Computed values

rock-salt barium monoselenide by r2SCAN+D4 → atomic volume 36.4 Å³ per atom; vs measured: volume 35.94 Å³/atom (diffraction)
ordered Ge0.25Si0.75 (space group P-4m2), biaxially strained by +2.4% in the (110) plane by GFN1-xTB (tight binding) → atomic volume 23.1 Å³ per atom
ordered Mg0.5Zn0.5O (space group P-4m2) by PET-OMat-S+D3(BJ) (machine-learned potential) → atomic volume 12.0 Å³ per atom
IrS2 (iridium(IV) sulfide) (space group P4_2/mnm) by SevenNet-0 (machine-learned potential) → atomic volume 17.6 Å³ per atom; vs measured: IrS2 (Pnma): volume 16.54 Å³/atom (diffraction)
GaAl2N3 (space group I4/mmm), +2% [100] uniaxial strain by revTPSS → atomic volume 8.9 Å³ per atom
hexagonal close-packed zinc metal, at 15 gigapascals by MACE-MPA-0 (machine-learned potential) (remark: doubtful: it relaxed to a cell whose proportions differ from the given one's by over 8%) → atomic volume 12.7 Å³ per atom; vs measured: Zn (P63/mmc) at ambient pressure: volume 15.21 Å³/atom (diffraction)
SnSi5 (space group I-4m2) by PET-OMAD-S (machine-learned potential) → atomic volume 22.1 Å³ per atom
KSe3Br (space group R3m) by DFT-r2SCAN → atomic volume 35.3 Å³ per atom
ordered Ge0.75Si0.25 (space group P3m1), biaxially strained by -1.5% in the (0001) plane by PET-OMat-S+D3(BJ) (machine-learned potential) → atomic volume 21.6 Å³ per atom
HfMoN (space group P3m1) by DFT-PBEsol → atomic volume 13.5 Å³ per atom
PdBi (space group P63/mmc) by DFT-PBE → atomic volume 23.3 Å³ per atom; vs measured: volume 22.04 Å³/atom (diffraction)
hcp ruthenium metal (space group P6_3/mmc), at 9 gigapascals by GFN1-xTB (tight binding) → atomic volume 13.5 Å³ per atom; vs measured: Ru (P63/mmc) at ambient pressure: volume 13.57 Å³/atom (diffraction)
ScAuGe (space group P6_3mc) by DFT-r2SCAN → atomic volume 18.7 Å³ per atom; vs measured: volume 18.34 Å³/atom (diffraction)
Ti2NbC2N (space group I4mm) by PET-OMat-S (machine-learned potential) → atomic volume 10.5 Å³ per atom
C54-titanium disilicide by DFT-r2SCAN → atomic volume 14.0 Å³ per atom; vs measured: volume 14.14 Å³/atom (diffraction)
CdCN2 (cadmium carbodiimide) (space group R-3m) by DFT (LDA) → atomic volume 12.6 Å³ per atom; vs measured: volume 13.10 Å³/atom (diffraction)
LaAl2Ge2 (space group P-3m1), +2% uniaxial strain along [0001] by AM05 → atomic volume 22.1 Å³ per atom; vs measured: unstrained LaAl2Ge2 (P-3m1): volume 22.43 Å³/atom (diffraction)
ZrTi3O8 (space group C222) by rigid-ion Morse (force field) → atomic volume 12.1 Å³ per atom
hexagonal lanthanum oxysulphide (space group P-3m1), at 16 gigapascals by DFT-PBEsol → atomic volume 17.1 Å³ per atom; vs measured: La2O2S (P-3m1) at ambient pressure: volume 19.70 Å³/atom (diffraction)
δ-titanium mononitride, +1% [111] uniaxial strain by MEAM (force field) → atomic volume 9.6 Å³ per atom; vs measured: unstrained TiN (Fm-3m): volume 9.51 Å³/atom (diffraction)
ordered CaSe0.75S0.25 (space group Pm-3m) by DFT-PBEsol → atomic volume 24.6 Å³ per atom
CdO (space group Fm-3m), +1.5% biaxial strain in the (111) plane by SevenNet-0 (machine-learned potential) → atomic volume 13.9 Å³ per atom; vs measured: unstrained CdO (Fm-3m): volume 12.94 Å³/atom (diffraction)
zinc-blende BP (space group F-43m) by DFT-PBEsol → atomic volume 11.6 Å³ per atom; vs measured: volume 11.68 Å³/atom (diffraction)
cubic Laves phase SrPd2 (space group Fd-3m) by DFT-r2SCAN → atomic volume 20.2 Å³ per atom; vs measured: volume 19.97 Å³/atom (diffraction)
Cu3Au-type PtCu3, +2.4% [001] uniaxial strain by DFT-PBEsol → atomic volume 12.4 Å³ per atom
hcp Mg (space group P63/mmc) by PBE+rVV10L → atomic volume 22.8 Å³ per atom; vs measured: volume 23.24 Å³/atom (diffraction)
hexagonal cadmium(II) sulfide, at 6 gigapascals by PET-OMat-S (machine-learned potential) → atomic volume 23.9 Å³ per atom; vs measured: CdS (P63mc) at ambient pressure: volume 25.12 Å³/atom (diffraction)
TaWGe (space group P3m1) by DFT-PBEsol → atomic volume 16.9 Å³ per atom
ZnO (zinc(II) oxide) (space group Cmc2_1) by DFT-PBE → atomic volume 12.4 Å³ per atom; vs measured: ZnO (P63mc): volume 11.90 Å³/atom (293 K, diffraction)
TaSb2 (space group I4/mcm) by DFT-r2SCAN → atomic volume 22.1 Å³ per atom
α-ditantalum carbide by PET-OMat-S (machine-learned potential) → atomic volume 13.9 Å³ per atom; vs measured: volume 13.77 Å³/atom (293 K, diffraction)
rhombohedral barium titanium oxide (space group R3m) by DFT-r2SCAN → atomic volume 13.0 Å³ per atom; vs measured: volume 12.84 Å³/atom (diffraction)